Computed values

formula & symmetry & case & method & remark & result & measured \\
\hline
cubic zirconium(IV) oxide & Fm-3m, No. 225 & - & PBE & - & CBM effective mass 0.82 m₀ & - \\
monoclinic TiVSiGe & Pm, No. 6 & biaxial ε$_{∥}$ = -1.6%, (010) plane & PET-MAD-S 1.6 (machine-learned potential) & - & V/N 14 Å^3/atom & - \\
trigonal ordered CdS$_{0.5}$Te$_{0.5}$ & P3m1, No. 156 & biaxial ε$_{∥}$ = +1%, (0001) plane & PBEsol & - & V/N 30 Å^3/atom & - \\
tetragonal zirconium silicon telluride (ZrSiTe) & P4/nmm, No. 129 & - & LDA & - & second-order elastic constant C$_{44}$ 57.23 GPa; VRH Poisson's ratio 0.194; longitudinal acoustic velocity (polycrystalline average) 4.459 km/s; v$_{t}$ (polycrystal) 2.748 km/s; elastic-constant Debye temperature T$_{D}$ 328.0 K & - \\
PdNi3In2 & P-6m2 & -0.5% biaxial strain in the (0001) plane & PBEsol & - & out-of-plane strain ε$_{⊥}$ for the (0001) orientation 0.341 % & - \\
Li4GeSiP4 & Amm2 & - & PBEsol & - & V/N 17 Å^3/atom & - \\
trigonal InGa$_{2}$Sb$_{2}$As & P3m1, No. 156 & at a pressure of 6 GPa & PET-OMat-S (machine-learned potential) & - & V/N 27 Å^3/atom & - \\
AgTaO3 & R-3c & +4.5% uniaxial strain along [1-100] & r2SCAN+rVV10 & - & CBM effective mass 0.47 m₀ & - \\
kyanite (Al$_{2}$SiO$_{5}$) & - & - & SCAN & - & calculated band-gap energy 6.6 eV & band gap 9.4 eV (kyanite, 300 K, normal-incidence specular reflectance) \\
trigonal ordered Hg$_{0.5}$Mg$_{0.5}$S & P3m1, No. 156 & - & SevenNet-l3i5+D3(BJ) (machine-learned potential) & - & second-order elastic constant C$_{44}$ 13.46 GPa; VRH Poisson's ratio 0.375; longitudinal acoustic velocity (polycrystalline average) 3.858 km/s; v$_{t}$ (polycrystal) 1.725 km/s; elastic-constant Debye temperature T$_{D}$ 200.6 K & - \\
orthorhombic W$_{3}$GeSi$_{5}$ & Fmm2, No. 42 & - & r2SCAN & doubtful: the average over energy may be far from the value at the Fermi level itself, and can even change the other way & average DOS within approximately ±0.2 eV of the Fermi level 0.073 states/eV per atom & - \\
monoclinic Li$_{2}$ScYS$_{4}$ & C2/m, No. 12 & - & MS2 & - & V/N 19 Å^3/atom & - \\
rhombohedral Mg$_{2}$Cd$_{4}$ZnSe$_{7}$ & R3m, No. 160 & +1% [0001] uniaxial strain & PBEsol & - & a 4.216 Å; c-axis lattice parameter 73.33 Å; density 4.928 g/cm³; mean nearest-neighbor separation 2.571 Å; smallest first-neighbour distance of zinc 2.449 Å; largest Zn–ligand distance in the first coordination shell 2.533 Å & - \\
BaSrCa2Sn2 & Pmn21 & - & PET-OMAD-S (machine-learned potential) & - & bulk modulus B 28 GPa & - \\
GaAl2N3 & P3m1 & - & r2SCAN & - & CBM effective mass 0.26 m₀ & - \\
tetragonal Fe$_{8}$Co$_{7}$Ni & P4/mmm, No. 123 & at a pressure of 6 GPa & MEAM (force field) & - & V/N 11 Å^3/atom & - \\
orthorhombic potassium iodide (KI) & Cmcm, No. 63 & - & PBEsol & - & V/N 40 Å^3/atom & KI (Fm-3m): volume 44.09 Å³/atom (diffraction) \\
Na4Au3 & Cmmm & - & revPBE & - & calculated band-gap energy 0.0 eV & - \\
rock-salt stannous selenide & - & - & r2SCAN+rVV10 & doubtful & relative energy vs. the Pnma polymorph 28.04 meV per atom & - \\
Ru2PtCoSi4 & Pm & - & MACE-MPA-0 (machine-learned potential) & - & bulk modulus B 189 GPa & - \\
nickel (Ni) & - & FM & WC & - & magnetic moment 0.6 Bohr magnetons per atom & Ni (fcc, Fm-3m): saturation moment per atom 0.6 μB \\
hexagonal AuMg & P6$_{3}$/mmc, No. 194 & - & PBEsol & - & average DOS within approximately ±0.2 eV of the Fermi level 0.291 states/eV per atom; average electron speed at the Fermi level 10.24 10⁵ m/s & - \\
CsPbI3 & I4/mcm & +1.2% uniaxial strain along [100] & rSCAN & - & calculated band-gap energy 1.7 eV & - \\
hexagonal stannic sulfide (SnS$_{2}$) & P6$_{3}$/mmc, No. 194 & - & PBE+D3(BJ) & - & relative energy vs. the I4/m polymorph 163.1 meV per atom & - \\